Simulation summary

| Crystal | Symmetry | System | lab value | Method | Remark | Result |
|---|---|---|---|---|---|---|
| ZnSnSe<sub>2</sub> | #160 | free-standing 2D crystal, number of layers: 1 | - | HSE03 | - | theoretical smallest direct gap 1.893 eV |
| Sc2O3 | R-3c | Sn substituting for Sc, 25% Sn | - | PBE | doubtful: the moment doesn't fit the electron count, so bands are partly filled on this k-mesh | net spin moment of the cell 0.683 μB; largest spin moment on one atom 0.180 μB |
| CdCl<sub>2</sub> | #115 | - | CdCl2 (R-3m): volume = 24.94 Å³/atom (diffraction) | r2SCAN+D3(BJ) | - | volume 28 Å³/atom |
| TaHfSi<sub>2</sub> | #123 | neutral Hf vacancy, supercell size: 32 atoms, reference: pure elements | - | r²SCAN | - | defect formation energy 3.0 eV |
| FePt2Hg | P4/mmm | - | - | r²SCAN | doubtful: it includes the strain energy of another functional's geometry | energy of formation -0.2 eV/atom |
| Ta | Im-3m | neutral O interstitial, 32-atom cell, from the pure elements | - | PBE | - | defect formation energy -3.5 eV |
| SnZnBr<sub>6</sub> | - | Al substituting for Sn in a sheet, 1-in-4 replacement | - | PBE | - | lattice constant a 6.680 Å; height between the outermost atoms 3.103 Å; mean distance from the doped site to its 6 nearest neighbours 2.520 Å; change in area per atom -1.704 % |
| Sn<sub>2</sub>Ge<sub>2</sub>S<sub>3</sub>Te | #6 | free-standing 2D crystal, 2-layer | - | rev-vdW-DF2 | - | cleavage energy 0.5 J/m2 |